Calculated properties

monoclinic InAgAs2 [P2/m] by r²SCAN (remark: doubtful) -> mean carrier speed at the Fermi energy 6.985 10⁵ m/s
rhombohedral Zr3TiS8 [R-3m] by LDA -> volume per atom 20.8 A^3/atom
rhombohedral COSe [R3m] by HSE06+D3 -> volume per atom 25.6 A^3/atom
trigonal Mg2Zn4SeTe5 [P3m1] by r²SCAN -> volume per atom 29.2 A^3/atom
tetragonal CaScTaIr2 [I-4m2] by rSCAN -> formation energy per atom -0.70 eV per atom
tetragonal Ga3BP4 [P-4m2] by r²SCAN -> volume per atom 17.9 A^3/atom
monoclinic Cu2CdSiS2Te2 [C2] by r2SCAN+D3(BJ)-ATM -> theoretical bandgap 1.03 eV
trigonal MgZnMo2N4 [P-3m1] by PBEsol -> volume per atom 9.7 A^3/atom
rhombohedral In2Al2P3Sb [R3m] by r²SCAN -> hole eff. mass (directional harmonic avg.) 0.257 m_0
trigonal Ga4TeS3 [P3m1], under biaxial strain of -0.75% in the (0001) plane by vdW-DF2 (remark: without LO-TO splitting) -> highest Γ-point phonon frequency 303 cm-1
FrKBr2 [R-3m] by r²SCAN -> mass per unit volume 4.037 g cm⁻³, average distance from each atom to its closest neighbor 3.441 Å, a 4.919 Å, c 24.85 Å, mean distance between the bromine site and the 6 closest atoms 3.522 Å
cubic MgZrNi2 [Fm-3m], shear strain of +1.5% between the [001] and [110] directions by EAM (force field) -> energy relative to the unstrained structure 0.768 meV atom⁻¹, shear stress τ 1.026 GPa
trigonal Hf2TiS2Se4 [P3m1], under biaxial strain of -3% in the (0001) plane by r2SCAN+D3(BJ) (remark: without LO-TO splitting) -> highest Γ-point phonon frequency 345 cm-1
beta-cuprous mercuric iodide [I-42m], -3% strain applied along the [001] axis by PBEsol -> lowest optical-branch frequency at the BZ center (negative for an imaginary mode) 38.59 cm-1
CuAu-ordered copper indium disulfide [P-4m2] by BEEF-vdW -> compression modulus 60 GPa [experimental value: CuInS2 (I-42d): bulk modulus = 75 GPa]
orthorhombic Ba3SrO4 [Cmmm] by HSE06 -> a 7.702 Å, b lattice parameter 10.88 Å, c 3.846 Å, mass per unit volume 5.807 g cm⁻³, average distance from each atom to its closest neighbor 2.693 Å, average distance between Ba and its 6 nearest neighbours 2.739 Å
tetragonal VNiPt2 [P4/mmm] by PBEsol -> volume per atom 13.3 A^3/atom
tetragonal CaMgGa3 [I-4m2] by LDA -> electronic density of states near the Fermi level (within about 0.2 eV) 0.229 states/eV per atom
orthorhombic HgCd3STe3 [Amm2] by Stillinger-Weber (force field) (remark: without LO-TO splitting) -> highest Γ-point phonon frequency 322 cm-1
orthorhombic Cd4STe3 [Pmm2] by HISS+SOC -> theoretical Eg (direct) 1.432 eV
MgZnSe2 [R-3m], -2% biaxial strain in the (0001) plane by PET-MAD-S 1.6 (machine-learned potential) -> energy relative to the unstrained structure 7.451 meV atom⁻¹, avg. in-plane stress (+ = tension) -3.099 GPa
monoclinic Ag2CdSiSe3Te [Cm] by PBEsol (remark: without LO-TO splitting) -> highest Γ-point phonon frequency 392 cm-1
trigonal MgHg5S2Te4 [P3m1] by PBEsol -> volume per atom 31.1 A^3/atom
ZrCuSn [P-6m2] by SevenNet-0 (machine-learned potential) -> compression modulus 113 GPa
trigonal In2PAs [P3m1], under biaxial strain of -2.4% in the (0001) plane by PBEsol -> volume per atom 25.8 A^3/atom
rhombohedral CaMnF6 [R-3] by TM -> total magnetic moment per atom 0.37 μB per atom
SrCu2Sn [R-3m] by PBEsol -> electronic density of states near the Fermi level (within about 0.2 eV) 0.300 states/eV per atom, mean carrier speed at the Fermi energy 7.408 10⁵ m/s, Hill shear modulus 28.08 GPa, VRH Young's modulus 72.03 GPa, elastic stiffness constant C11 136.7 GPa, elastic stiffness constant C12 61.26 GPa
tetragonal Zr2CuAs4 [P-4m2], under biaxial strain of -0.75% in the (001) plane by LDA -> volume per atom 17.5 A^3/atom
hexagonal MnCuGa [P6_3/mmc], under biaxial strain of +2.4% in the (11-20) plane by PBEsol (remark: without LO-TO splitting) -> highest Γ-point phonon frequency 265 cm-1
tetragonal bismuth oxytelluride (Bi2O2Te) [I4/mmm], +3% strain applied along the [001] axis by PET-MAD-S 1.6 (machine-learned potential) (remark: without LO-TO splitting) -> highest Γ-point phonon frequency 398 cm-1
monoclinic Na2HfBr2I4 [C2/m] by PBEsol -> hole eff. mass (directional harmonic avg.) 1.784 m_0
A15 V3Ge, -2.4% strain applied along the [110] axis by SevenNet-0 (machine-learned potential) -> energy relative to the unstrained structure 3.470 meV atom⁻¹, uniaxial stress (+ tensile, − compressive) -3.406 GPa